Computed values

- CaMgO$_2$ (R$\bar{3}$m, rhombohedral), (11$\bar{2}$0)-plane biaxial strain: -2%: DFT-PBEsol computed E$_g$ 4.28 eV
- C$_3$Nb$_2$Ta (Immm, orthorhombic), (001)-plane biaxial strain: +2%: DFT-PBEsol computed E$_g$ 0.00 eV
- Heusler InMgNi$_2$ (Fm$\bar{3}$m, cubic), (001)-plane biaxial strain: -1.5%: optB88-vdW computed E$_g$ 0.00 eV
- Hg$_3$SSe$_2$ (P$\bar{3}$m1, trigonal): DFT-r2SCAN computed E$_g$ 0.00 eV
- CaI$_2$ (Pnnm, orthorhombic): GW (G₀W₀@LDA) computed E$_g$ 5.54 eV; vs lab value: CaI2 (P-3m1): band gap = 6.0 eV
- NaCl-type HgTe: PBE+D3 computed E$_g$ 0.00 eV; vs lab value: HgTe (F-43m): band gap = 0 eV (a semimetal, at an unstated temperature)
- Al$_3$B$_5$N$_8$ (Pmm2, orthorhombic), pressurized to 3 GPa: DFT-r2SCAN computed E$_g$ 4.12 eV
- F$_4$PbSn (C222$_1$, orthorhombic), initial structure: C2221 (form 1): HSE06@PBE computed E$_g$ 4.05 eV; vs lab value: F4PbSn (fluorite, Fm-3m): band gap = 3.5 eV (quenched to room temperature)
- ordered Ge$_{0.125}$Si$_{0.875}$ (Pm, monoclinic), [001] axis strained uniaxially by +1.2%: B3PW91 computed E$_g$ 1.32 eV
- CuLiO$_2$ (C2/m, monoclinic): PBEsol0 computed E$_g$ 3.00 eV
- OsSSb (P2$_1$/c, monoclinic), [100] axis strained uniaxially by +1.5%: DFT-PBEsol computed E$_g$ 1.11 eV; vs lab value: unstrained OsSSb (P21/c): band gap = 1.2 eV (thermal gap, from data above 700 K, resistivity vs temperature)
- CuMnO$_2$ (P$\bar{1}$, triclinic), pressurized to 4.5 GPa: DFT-r2SCAN computed E$_g$ 0.80 eV
- ordered Hf$_{0.25}$Zr$_{0.75}$O$_2$ (P$\bar{4}$2m, tetragonal): HSE06@PBE computed E$_g$ 6.17 eV
- Au$_3$LiO$_2$ (R$\bar{3}$m, rhombohedral): DFT-HSE06 computed E$_g$ 1.97 eV
- TaMo3N4 (R-3m): DFT-PBE computed E$_g$ 0.00 eV
- GaAlNAs (Pmc21): DFT-PBE computed E$_g$ 0.00 eV